Simulation summary

Neutral antisite hafnium on the zirconium sublattice (site 2 of 2) in Zr₃HfN₄ [#187] (32-site supercell) was studied in OFR2, where its electronic density of states near the Fermi level (within about 0.4 eV) equals 0.265 states/eV per atom.
A neutral Pd-on-Au antisite in Sc4PdAu2Ga [R-3m] (32-atom cell) was studied in r2SCAN+SOC, where its electronic density of states near the Fermi level (within about 0.4 eV) equals 0.623 states/eV per atom.
Within PBEsol, Fe substituting for Rh in TiIr6Rh [Fm-3m] (1 in 4) is found to have an electronic density of states near the Fermi level (within about 0.4 eV) of 0.849 states/eV per atom, a spin polarization ratio near the Fermi energy of 1.59 % and a max. atomic spin moment m_s of 2.106 μ_B.
A nitrogen substitutional on oxygen (site 3 of 3) in LiK₂BO₃ [#1] (1 in every 18 substituted) was studied in WC (remark: doubtful: it includes the strain energy of another functional's geometry), where its substitution energy equals 4.75 eV.
Al₁₀CuCoW₄ [#47] was studied in rVV10, where its electronic density of states near the Fermi level (within about 0.4 eV) equals 0.344 states/eV per atom, its spin polarization ratio near the Fermi energy equals -41.45 % and its max. atomic spin moment m_s equals 1.426 μ_B.
Au₂Cd₂TiZr₃ [#11] was studied in r2SCAN, where its atomic volume equals 20.2 Å³/atom.
Ga₂TiZr₂ (100) [#127] (3.5 Å thick film) was studied in HSE06, where its electronic density of states near the Fermi level (within about 0.2 eV) equals 0.473 states/eV per atom, its spin polarization ratio near the Fermi energy equals -16.20 % and its max. atomic spin moment m_s equals 1.673 μ_B.
Ga₂ZnMn₅ (100) [#139] (5.6 Å thick film) was studied in HSE12 (remark: doubtful), where its work function equals 4.27 eV.
Within r2SCAN, SnSi₄Ge₅ [#44] is found to have a unit-cell edge length a of 4.005 Å, a cell length b of 4.005 Å and a unit-cell parameter c of 28.32 Å.
Within MACE-MPA-0+D3(BJ) (machine-learned potential), neutral interstitial oxygen in NbAlCa₂O₆ [#14] (40-atom supercell, elemental reference states) is found to have a formation enthalpy of 1.54 eV.
Ni₂Cu₂AuZr [#44] was studied in r2SCAN, where its mean nearest-neighbour (NN) distance of nickel for a coordination number of 6 equals 2.425 Å.
Within HSE06, a tin substitutional on indium (next to 11 Au and 1 In) in In₃Au₈ [#12] (1 in every 9 substituted) is found to have an electronic density of states near the Fermi level (within about 0.4 eV) of 0.243 states/eV per atom.
An yttrium substitutional on scandium (site 3 of 5) in Cu₅Sc₅O₁₃ [#1] (x_Y = 10%) was studied in PBEsol (remark: doubtful: the cells may be in different spin or electronic states, so their differences needn't come from the stated change), where its net spin magnetic moment per cell equals 2 μ_B and its max. atomic spin moment m_s equals 0.462 μ_B.
Within WC, CdTlBr₃ (001) [#62] (22.8 Å thick film) is found to have an electron affinity of 3.38 eV.
A neutral rhodium vacancy (site 1 of 2) in Al₂Rh₂FeMnTi₂ [#115] (32-site supercell) was studied in r2SCAN (remark: doubtful), where its avg. 1NN radial relaxation around the defect (+ outward, − inward) equals -0.110 Å and its largest displacement of a host atom equals 0.192 Å.
In₂MgP₂ (101̄0) [#194] (13.6 Å thick film) was studied in r2SCAN, where its average distance from each atom to its closest neighbor equals 2.610 Å, its slab thickness between the outermost nuclei equals 13.91 Å and its shortest interatomic distance equals 2.568 Å.
ZnCd₂S₂Te (010) [#44] (4.2 Å thick film) was studied in HSE06, where its ionization energy equals 5.39 eV.
A sulfur substitutional on carbon (site 1 of 3) in TaZrCrC₃ [#44] (1 in every 15 substituted) was studied in r2SCAN, where its electronic density of states near the Fermi level (within about 0.4 eV) equals 0.211 states/eV per atom, its spin polarization ratio near the Fermi energy equals 2.55 %, its net spin magnetic moment per cell equals 12.91 μ_B and its max. atomic spin moment m_s equals 2.467 μ_B.
A cerium substitutional on lanthanum in Co₂La [#191] (1 in every 8 substituted) was studied in PET-OMat-S (machine-learned potential), where its substitution energy equals 0.03 eV.
L12-ordered PdFe₃ was studied in MACE-MPA-0 (machine-learned potential), where its atomic volume equals 13.0 Å³/atom. Measurements on it find a volume of 13.91 Å³/atom (diffraction).
A sheet of NbS2F2 [P-1] (2 layers) was studied in r2SCAN+D3(BJ), where its electron affinity equals 3.81 eV.
Within r2SCAN, a silicon substitutional on gallium (site 2 of 2) in AlGa₃As₄ [#25] (1 in every 12 substituted) (remark: doubtful) is found to have a substitution energy of 1.88 eV.
A chlorine substitutional on sulfur in Zn₂CdSTe₂ [#44] (1 in every 5 substituted) was studied in HSE06, where its substitution energy equals 1.09 eV.
Within LDA, GaIn₂Sb₃ (010) [#44] (13.5 Å thick film) is found to have a calculated E_gap of 0.29 eV.
Cs₃F₂Cl (101̄0) [#164] (15.2 Å thick film) was studied in HISS, where its ionization energy equals 6.93 eV.
Within SOGGA, Pt8Si [I4/mmm] is found to have an electronic density of states near the Fermi level (within about 0.4 eV) of 0.869 states/eV per atom.
Within r2SCAN+D4, a neutral fluorine vacancy in SrFrF₃ [#221] (35-site supercell) is found to have a net spin magnetic moment per cell of 1 μ_B and a max. atomic spin moment m_s of 0.028 μ_B.
F substituting for S (4-fold site) in Mo3S4 [R-3] (1 in 16) was studied in PBEsol, where its substitution energy equals -0.62 eV.
The (110) surface of MoPtPdNi [P4mm] (3.8 Å film) was studied in EV93, where its electronic density of states near the Fermi level (within about 0.2 eV) equals 1.340 states/eV per atom.
Within AM05, a germanium substitutional on silicon (next to 3 Hf and 6 Pt) in Pt₄HfScSi₂ [#38] (x_Ge = 25%) is found to have an electronic density of states near the Fermi level (within about 0.4 eV) of 0.348 states/eV per atom.
Within BEEF-vdW, Sr4Pt2Cu6PbAs7 [Cm] (far pair) (remark: doubtful: it includes the strain energy of another functional's geometry) is found to have a pair binding energy (negative = bound) of -0.069 eV.
The (001) surface of Hf2NiC [Cmcm] (8.4 Å film) was studied in vdW-DF3-opt2, where its electronic density of states near the Fermi level (within about 0.2 eV) equals 0.732 states/eV per atom.